DFT results

- Ca2MnRhO6 in P21/m: r2SCAN+U plasma frequency 1.12 eV, rms Fermi velocity ⟨v_F²⟩^(1/2) 1.15 ×10⁵ m/s, bulk resistivity × electron mean free path 50.6 ×10⁻¹⁶ Ω m², lowest plasma frequency ωp 0.83 eV, ħω_p (max) 1.35 eV, resistivity–mean free path product along the best axis 39.5 ×10⁻¹⁶ Ω m²
- LiPd5Tl2 in I4/mmm: r²SCAN plasma frequency 4.46 eV, rms Fermi velocity ⟨v_F²⟩^(1/2) 5.55 ×10⁵ m/s, bulk resistivity × electron mean free path 14.9 ×10⁻¹⁶ Ω m², lowest plasma frequency ωp 4.10 eV, ħω_p (max) 5.12 eV, resistivity–mean free path product along the best axis 12.6 ×10⁻¹⁶ Ω m²
- Ti in P6/mmm: r²SCAN plasma frequency 2.74 eV, rms Fermi velocity ⟨v_F²⟩^(1/2) 2.62 ×10⁵ m/s, bulk resistivity × electron mean free path 18.7 ×10⁻¹⁶ Ω m², lowest plasma frequency ωp 2.73 eV, ħω_p (max) 2.74 eV, resistivity–mean free path product along the best axis 17.9 ×10⁻¹⁶ Ω m²; vs measured: Ti (P63/mmc): plasma energy 2.52 eV (Drude fit by eye to infrared optical constants)
- La3CSe2 in C2/c: r2SCAN+rVV10 plasma frequency 3.13 eV, rms Fermi velocity ⟨v_F²⟩^(1/2) 5.33 ×10⁵ m/s, bulk resistivity × electron mean free path 27.3 ×10⁻¹⁶ Ω m², lowest plasma frequency ωp 2.90 eV, ħω_p (max) 3.24 eV, resistivity–mean free path product along the best axis 25.2 ×10⁻¹⁶ Ω m²
- Ti2CN in P4/mmm: r²SCAN plasma frequency 5.91 eV, rms Fermi velocity ⟨v_F²⟩^(1/2) 6.48 ×10⁵ m/s, bulk resistivity × electron mean free path 9.40 ×10⁻¹⁶ Ω m², lowest plasma frequency ωp 5.78 eV, ħω_p (max) 6.18 eV, resistivity–mean free path product along the best axis 9.07 ×10⁻¹⁶ Ω m²
- WCrSi4 in P4/mmm: r²SCAN plasma frequency 2.10 eV, rms Fermi velocity ⟨v_F²⟩^(1/2) 5.96 ×10⁵ m/s, bulk resistivity × electron mean free path 67.5 ×10⁻¹⁶ Ω m², lowest plasma frequency ωp 1.88 eV, ħω_p (max) 2.49 eV, resistivity–mean free path product along the best axis 47.1 ×10⁻¹⁶ Ω m²
- Mg5Pd4Pt in P4/mmm: r²SCAN plasma frequency 6.67 eV, rms Fermi velocity ⟨v_F²⟩^(1/2) 9.62 ×10⁵ m/s, bulk resistivity × electron mean free path 11.1 ×10⁻¹⁶ Ω m², lowest plasma frequency ωp 5.27 eV, ħω_p (max) 7.27 eV, resistivity–mean free path product along the best axis 9.21 ×10⁻¹⁶ Ω m²
- Y4PS3 in Pm-3m: r²SCAN plasma frequency 5.77 eV, rms Fermi velocity ⟨v_F²⟩^(1/2) 8.63 ×10⁵ m/s, bulk resistivity × electron mean free path 13.0 ×10⁻¹⁶ Ω m²
- La3Ni2RhSn3 in P-62m: r²SCAN plasma frequency 2.65 eV, rms Fermi velocity ⟨v_F²⟩^(1/2) 4.06 ×10⁵ m/s, bulk resistivity × electron mean free path 29.5 ×10⁻¹⁶ Ω m², lowest plasma frequency ωp 2.33 eV, ħω_p (max) 3.20 eV, resistivity–mean free path product along the best axis 19.7 ×10⁻¹⁶ Ω m²
- ScHfFeNi in P4mm: r²SCAN plasma frequency 3.79 eV, rms Fermi velocity ⟨v_F²⟩^(1/2) 4.34 ×10⁵ m/s, bulk resistivity × electron mean free path 15.6 ×10⁻¹⁶ Ω m², lowest plasma frequency ωp 3.57 eV, ħω_p (max) 3.90 eV, resistivity–mean free path product along the best axis 14.7 ×10⁻¹⁶ Ω m²
- Hf2TiNi2Pd2As4 in Pm: r²SCAN plasma frequency 0.81 eV, rms Fermi velocity ⟨v_F²⟩^(1/2) 2.11 ×10⁵ m/s, bulk resistivity × electron mean free path 168 ×10⁻¹⁶ Ω m², lowest plasma frequency ωp 0.55 eV, ħω_p (max) 1.04 eV, resistivity–mean free path product along the best axis 99.4 ×10⁻¹⁶ Ω m²
- LaAu2Ge2 in P4/nmm: r²SCAN plasma frequency 4.28 eV, rms Fermi velocity ⟨v_F²⟩^(1/2) 6.92 ×10⁵ m/s, bulk resistivity × electron mean free path 20.3 ×10⁻¹⁶ Ω m², lowest plasma frequency ωp 3.36 eV, ħω_p (max) 4.67 eV, resistivity–mean free path product along the best axis 17.0 ×10⁻¹⁶ Ω m²
- TiFeIn5 in P4/mmm: r²SCAN plasma frequency 2.82 eV, rms Fermi velocity ⟨v_F²⟩^(1/2) 3.64 ×10⁵ m/s, bulk resistivity × electron mean free path 23.8 ×10⁻¹⁶ Ω m², lowest plasma frequency ωp 2.63 eV, ħω_p (max) 3.15 eV, resistivity–mean free path product along the best axis 20.3 ×10⁻¹⁶ Ω m²
- TiAu2Zn6 in C2/m: r²SCAN plasma frequency 5.16 eV, rms Fermi velocity ⟨v_F²⟩^(1/2) 7.17 ×10⁵ m/s, bulk resistivity × electron mean free path 13.9 ×10⁻¹⁶ Ω m², lowest plasma frequency ωp 4.97 eV, ħω_p (max) 5.39 eV, resistivity–mean free path product along the best axis 12.7 ×10⁻¹⁶ Ω m²
- HfCo2P2 in I4/mmm: r²SCAN plasma frequency 2.77 eV, rms Fermi velocity ⟨v_F²⟩^(1/2) 4.57 ×10⁵ m/s, bulk resistivity × electron mean free path 30.4 ×10⁻¹⁶ Ω m², lowest plasma frequency ωp 2.49 eV, ħω_p (max) 3.25 eV, resistivity–mean free path product along the best axis 23.0 ×10⁻¹⁶ Ω m²
- BaCuIn3 in I4mm: r²SCAN plasma frequency 5.27 eV, rms Fermi velocity ⟨v_F²⟩^(1/2) 8.50 ×10⁵ m/s, bulk resistivity × electron mean free path 15.4 ×10⁻¹⁶ Ω m², lowest plasma frequency ωp 4.67 eV, ħω_p (max) 5.54 eV, resistivity–mean free path product along the best axis 13.7 ×10⁻¹⁶ Ω m²
- In2Sn2S3 in C2/c: r2SCAN+rVV10 plasma frequency 0.56 eV, rms Fermi velocity ⟨v_F²⟩^(1/2) 3.51 ×10⁵ m/s, bulk resistivity × electron mean free path 654 ×10⁻¹⁶ Ω m², lowest plasma frequency ωp 0.43 eV, ħω_p (max) 0.72 eV, resistivity–mean free path product along the best axis 460 ×10⁻¹⁶ Ω m²
- La3NiC4 in C2/m: r²SCAN plasma frequency 3.25 eV, rms Fermi velocity ⟨v_F²⟩^(1/2) 3.52 ×10⁵ m/s, bulk resistivity × electron mean free path 18.1 ×10⁻¹⁶ Ω m², lowest plasma frequency ωp 2.72 eV, ħω_p (max) 3.97 eV, resistivity–mean free path product along the best axis 13.0 ×10⁻¹⁶ Ω m²
- Ba2Ir3CuSn4 in P-4m2: r²SCAN plasma frequency 3.61 eV, rms Fermi velocity ⟨v_F²⟩^(1/2) 4.14 ×10⁵ m/s, bulk resistivity × electron mean free path 16.7 ×10⁻¹⁶ Ω m², lowest plasma frequency ωp 1.96 eV, ħω_p (max) 4.19 eV, resistivity–mean free path product along the best axis 12.5 ×10⁻¹⁶ Ω m²
- La6BiO12 in R-3: r²SCAN plasma frequency 0.66 eV, rms Fermi velocity ⟨v_F²⟩^(1/2) 0.66 ×10⁵ m/s, bulk resistivity × electron mean free path 83.0 ×10⁻¹⁶ Ω m², lowest plasma frequency ωp 0.36 eV, ħω_p (max) 0.76 eV, resistivity–mean free path product along the best axis 62.7 ×10⁻¹⁶ Ω m²
- C16H8Cl3Cu2N4S4Se4 in P-1: r2SCAN+rVV10 plasma frequency 0.81 eV, rms Fermi velocity ⟨v_F²⟩^(1/2) 1.73 ×10⁵ m/s, bulk resistivity × electron mean free path 143 ×10⁻¹⁶ Ω m², lowest plasma frequency ωp 0.27 eV, ħω_p (max) 1.34 eV, resistivity–mean free path product along the best axis 53.5 ×10⁻¹⁶ Ω m²
- Cs3Np3SnSe8 in R-3m: r2SCAN+rVV10 plasma frequency 1.42 eV, rms Fermi velocity ⟨v_F²⟩^(1/2) 2.94 ×10⁵ m/s, bulk resistivity × electron mean free path 75.8 ×10⁻¹⁶ Ω m², lowest plasma frequency ωp 0.25 eV, ħω_p (max) 1.73 eV, resistivity–mean free path product along the best axis 51.2 ×10⁻¹⁶ Ω m²
- Ti5Sn3S in P63/mcm: r²SCAN plasma frequency 2.30 eV, rms Fermi velocity ⟨v_F²⟩^(1/2) 2.36 ×10⁵ m/s, bulk resistivity × electron mean free path 23.9 ×10⁻¹⁶ Ω m², lowest plasma frequency ωp 1.95 eV, ħω_p (max) 2.88 eV, resistivity–mean free path product along the best axis 16.2 ×10⁻¹⁶ Ω m²
- Ba6S5F in C2/m: r2SCAN+rVV10 plasma frequency 2.40 eV, rms Fermi velocity ⟨v_F²⟩^(1/2) 5.46 ×10⁵ m/s, bulk resistivity × electron mean free path 47.5 ×10⁻¹⁶ Ω m², lowest plasma frequency ωp 2.28 eV, ħω_p (max) 2.61 eV, resistivity–mean free path product along the best axis 40.4 ×10⁻¹⁶ Ω m²
- Zr2Ni2In in P42/mnm: r²SCAN plasma frequency 3.04 eV, rms Fermi velocity ⟨v_F²⟩^(1/2) 3.32 ×10⁵ m/s, bulk resistivity × electron mean free path 18.6 ×10⁻¹⁶ Ω m², lowest plasma frequency ωp 2.32 eV, ħω_p (max) 4.12 eV, resistivity–mean free path product along the best axis 10.8 ×10⁻¹⁶ Ω m²
- ThSiH in Cmcm: r²SCAN plasma frequency 4.99 eV, rms Fermi velocity ⟨v_F²⟩^(1/2) 6.24 ×10⁵ m/s, bulk resistivity × electron mean free path 13.0 ×10⁻¹⁶ Ω m², lowest plasma frequency ωp 4.13 eV, ħω_p (max) 6.35 eV, resistivity–mean free path product along the best axis 8.19 ×10⁻¹⁶ Ω m²
- KNa3Zn2Ge2 in Pm: r²SCAN plasma frequency 0.20 eV, rms Fermi velocity ⟨v_F²⟩^(1/2) 1.70 ×10⁵ m/s, lowest plasma frequency ωp 0.12 eV, ħω_p (max) 0.25 eV
- In5Ga2Sn2 in C2/m: r²SCAN plasma frequency 5.56 eV, rms Fermi velocity ⟨v_F²⟩^(1/2) 9.30 ×10⁵ m/s, bulk resistivity × electron mean free path 15.7 ×10⁻¹⁶ Ω m², lowest plasma frequency ωp 4.92 eV, ħω_p (max) 6.13 eV, resistivity–mean free path product along the best axis 13.3 ×10⁻¹⁶ Ω m²
- Sc8PtZn2 in C2/m: r²SCAN plasma frequency 1.88 eV, rms Fermi velocity ⟨v_F²⟩^(1/2) 1.87 ×10⁵ m/s, bulk resistivity × electron mean free path 27.7 ×10⁻¹⁶ Ω m², lowest plasma frequency ωp 1.71 eV, ħω_p (max) 2.15 eV, resistivity–mean free path product along the best axis 22.5 ×10⁻¹⁶ Ω m²
- NbN in Fm-3m: r²SCAN plasma frequency 9.72 eV, rms Fermi velocity ⟨v_F²⟩^(1/2) 9.53 ×10⁵ m/s, bulk resistivity × electron mean free path 5.12 ×10⁻¹⁶ Ω m²; vs measured: NbN (Fm-3m): plasma energy 7.17 eV (film, 295 K, Drude-Lorentz fit to published optical spectra)
- EuGe2O5 in C2/c: r²SCAN plasma frequency 1.43 eV, rms Fermi velocity ⟨v_F²⟩^(1/2) 1.32 ×10⁵ m/s, bulk resistivity × electron mean free path 93.5 ×10⁻¹⁶ Ω m², lowest plasma frequency ωp 1.34 eV, ħω_p (max) 1.50 eV, resistivity–mean free path product along the best axis 87.4 ×10⁻¹⁶ Ω m²
- V2Mo3Cr in Cmmm: r²SCAN plasma frequency 6.87 eV, rms Fermi velocity ⟨v_F²⟩^(1/2) 6.96 ×10⁵ m/s, bulk resistivity × electron mean free path 7.67 ×10⁻¹⁶ Ω m², lowest plasma frequency ωp 6.67 eV, ħω_p (max) 7.18 eV, resistivity–mean free path product along the best axis 7.18 ×10⁻¹⁶ Ω m²